{"compound": "Ti₃Ge₂C₂", "space_group": "#164", "method": "r2SCAN", "net magnetic moment μ [μB per atom]": 0.0}
{"compound": "hexagonal zirconium monophosphide", "space_group": "#194", "method": "r2SCAN", "theoretical density [g/cm³]": 5.42, "E_compound − E_competing phases [meV atom⁻¹]": -266, "crystal binding energy relative to isolated atoms [eV atom⁻¹]": 6.10, "D(EF) [per eV per atom]": 0.31, "measured": "density = 5.57 g/cm³ (β, X-ray)"}
{"compound": "Th₂Cs₂Se₅", "space_group": "#36", "method": "the study of doping limits (r²SCAN+rVV10, against HSE06's band edges)", "n-type Fermi-level pinning position below the conduction band edge [eV]": -0.07}
{"compound": "(110)-oriented Tb₄Gd₃CaN₈ surface", "space_group": "#139", "method": "r2SCAN", "specific surface energy [J/m²]": 1.0}
{"compound": "Cs2Zr9Ru12Al5Sb2", "space_group": "P-4m2", "system": "element: Cs", "method": "r²SCAN, harmonic", "frequency of the lowest-lying optic mode at the Brillouin-zone centre (r²SCAN, imaginary taken as negative) [cm⁻¹]": 21, "largest vibrational wavenumber at the Brillouin-zone centre (r2SCAN, LO shift omitted) [cm⁻¹]": 332, "r2SCAN minimum phonon frequency ω_min over cell-doubling modes (< 0 if imaginary) [cm⁻¹]": 7, "softest unstable phonon frequency calculated with the r2SCAN functional (negative, or 0 if there is none) [cm⁻¹]": 0, "phonon cutoff frequency from r2SCAN [cm⁻¹]": 333, "phonon DOS centroid (r2SCAN) [cm⁻¹]": 172}
{"compound": "(001)-oriented AlRh₂Ni₂NaKSi₃ surface", "space_group": "#129", "system": "spin-unpolarized", "method": "r²SCAN+rVV10", "specific surface energy [J/m²]": 0.1}
{"compound": "(001)-oriented TaAuCu₂Te₄ surface", "space_group": "#111", "method": "r²SCAN+rVV10", "ionization potential (IP) [eV]": 4.7}
{"compound": "chalcopyrite In₀.₅Ga₀.₅As", "method": "r2SCAN", "theoretical density [g/cm³]": 5.45, "E_compound − E_competing phases [meV atom⁻¹]": 9, "crystal binding energy relative to isolated atoms [eV atom⁻¹]": 3.16}
{"compound": "CaZn2Sb2", "space_group": "P-3m1", "method": "HSEsol", "mean atomic volume [Å³ per atom]": 25, "measured": "volume = 25.50 Å³/atom (diffraction)"}
{"compound": "Ti17Ta3PtAu11C16", "space_group": "P3m1", "system": "(0001) surface", "method": "the study of adsorption in BEEF-vdW (on RPBE's structures)", "standard deviation of the hydrogen adsorption energy over the BEEF-vdW ensemble [eV]": 0.14, "σ(E_ads) of OH from the BEEF-vdW ensemble [eV]": 0.19, "Bayesian error estimate (BEEF-vdW) for the difference in hydrogen and OH adsorption energies [eV]": 0.21}
{"compound": "RuTeSe", "space_group": "#198", "system": "start: r²SCAN", "method": "GW (G₀W₀@r²SCAN)", "computed band gap [eV]": 0.5}
{"compound": "TlZnB5O10", "space_group": "Ibam", "system": "(100) surface", "method": "r2SCAN", "specific surface energy [J/m²]": 0.3}